{"formula": "CdMnS2", "sg": "Cm", "xc": "LDA", "average volume per atom [Å³ per atom]": 21.7}
{"formula": "PbAgCoFe", "sg": "F-43m", "xc": "PET-OMat-S (machine-learned potential)", "average volume per atom [Å³ per atom]": 16.8}
{"formula": "rocksalt ZnO", "case": "-0.8% biaxial strain in the (001) plane", "xc": "PBE+D3(BJ)", "average volume per atom [Å³ per atom]": 9.9, "measured": "unstrained ZnO (P63mc): volume = 11.80 Å³/atom (diffraction)"}
{"formula": "MgBe3O4", "sg": "Amm2", "xc": "MACE-MPA-0 (machine-learned potential)", "average volume per atom [Å³ per atom]": 8.6}